According to hybrid DFT (HSE06), TiAlLaO5 (space group C2/c) has a calculated lowest direct bandgap of 5.409 eV and a mh* (harmonic average over directions) of 3.272 m₀.
At the hybrid DFT (HSE06) level, TiCaN2 (space group I41/amd) (remark: doubtful) shows a calculated lowest direct bandgap of 0.383 eV.
At the HSE06+D3 level, Na2H16SO12 (space group P-1) (+0.75% biaxial strain in the (001) plane) shows a calculated lowest direct bandgap of 7.146 eV.
At the hybrid DFT (HSE06) level, ZnPtVLi (space group F-43m) (on the lattice of LiNbPtZn) (remark: doubtful: a missing or small moment may come from starting with too little spin, or none) shows a calculated lowest direct bandgap of 0.748 eV, an isotropic shear modulus μ (Hill approximation) of 52.88 GPa, a Hill-averaged Young's modulus of 134.9 GPa, a second-order elastic constant C11 of 141.8 GPa, a second-order elastic constant C12 of 79.28 GPa and a second-order elastic constant C44 of 75.19 GPa.
At the GW (G0W0@r²SCAN) level, Sc3GaAl4N8 (space group Cm) (+1% biaxial strain in the (010) plane) shows a calculated lowest direct bandgap of 4.503 eV.
According to DD-r²SCANH, CFN (space group Pmmn) has a calculated lowest direct bandgap of 10.88 eV.
According to HSE06@PBE, KF2H (space group R-3m) has a calculated lowest direct bandgap of 8.844 eV.
At the DFT (LDA) level, K3AsP2 (space group C2/c) (+0.8% uniaxial strain along [100]) shows a calculated lowest direct bandgap of 0.657 eV.
According to hybrid DFT (HSE06), Al5InAs3P3 (space group P3m1) has a calculated lowest direct bandgap of 2.049 eV.
At the GW (G0W0@r²SCAN) level, In2AlSe3 (space group P1) (+2.4% uniaxial strain along [010]) shows a calculated lowest direct bandgap of 1.920 eV.
According to PBEsol+D3(BJ), MgZn5S4Se2 (space group P3m1) (at 1 GPa) has a calculated lowest direct bandgap of 1.768 eV.
According to hybrid DFT (HSE06), CdMg3RbP3 (space group Pmm2) has a calculated lowest direct bandgap of 2.164 eV.
According to DD-r²SCANH, CuCNS (space group P63mc) (+3.38% shear strain between [0001] and [11-20]) has a calculated lowest direct bandgap of 4.208 eV. Experiment gives CuCNS (rhombohedral beta-CuCNS, R3m) a smallest direct gap of 3.84 eV (film, UV-vis absorption).
At the DFT (r2SCAN) level, PNbO4 (space group C2/c) shows a calculated lowest direct bandgap of 2.560 eV.
According to evGW0@r²SCAN, Zn5HgSe2Te4 (space group P3m1) has a calculated lowest direct bandgap of 0.896 eV.
At the rSCAN level, K5AuP2 (space group R-3m) shows a calculated lowest direct bandgap of 1.581 eV.
According to hybrid DFT (HSE06), Al2HfF8 (space group C2/m) (+2% biaxial strain in the (010) plane, other dimensions held) has a calculated lowest direct bandgap of 4.051 eV, a mh* (harmonic average over directions) of 1.911 m₀, a strain energy per atom of 4.472 meV/atom and a mean in-plane stress (negative in compression) of 3.039 GPa.
According to rev-vdW-DF2, AlAsSiS (space group P3m1) has a calculated lowest direct bandgap of 1.711 eV.
At the evGW@r²SCAN level, AgSr2O2I (space group R-3m) shows a calculated lowest direct bandgap of 5.187 eV.
According to DFT (PBEsol), HfBa2OS3 (space group Immm) has a calculated lowest direct bandgap of 1.590 eV.
At the DFT (PBEsol) level, Ge2As2Te5 (space group P-3m1) (+1.5% uniaxial strain along [0001]) shows a calculated lowest direct bandgap of 0.399 eV.
According to evGW@r²SCAN, SnHgAg2STe3 (space group Cm) (+1.6% biaxial strain in the (010) plane) has a calculated lowest direct bandgap of 0.286 eV.
At the DFT (r2SCAN) level, Cd5ZnS3Se3 (space group P3m1) shows a calculated lowest direct bandgap of 1.165 eV.
According to DD-RSH-CAM, ZrCuPO5 (space group C2/c) has a calculated lowest direct bandgap of 5.621 eV.
According to GW (G0W0@PBEsol), Al2YInN4 (space group P3m1) has a calculated lowest direct bandgap of 2.251 eV.
According to revTPSS, GeSb2S4 (space group R3m) (remark: doubtful: the gap is so narrow that the bands may be crossed or inverted) has a calculated lowest direct bandgap of 0.173 eV.
At the hybrid DFT (HSE06) level, CdRbK3P2 (space group R3m) shows a calculated lowest direct bandgap of 1.529 eV.
According to HSE06+D3, HgN3 (space group P21/c) (at 2 GPa) has a calculated lowest direct bandgap of 3.276 eV.
According to BEEF-vdW, Cu2ZnSnS4 (space group I-42m) (remark: doubtful: the gap is so narrow that the bands may be crossed or inverted) has a calculated lowest direct bandgap of 0.018 eV.
At the GW (G0W0@r²SCAN) level, Pb3SSeTe (space group Imm2) shows a calculated lowest direct bandgap of 0.778 eV.
According to MN15, spinel titanium disulphide has a calculated lowest direct bandgap of 1.680 eV.
According to r²SCAN+D3(BJ), Al2GaP3 (space group Cc) has a calculated lowest direct bandgap of 2.236 eV.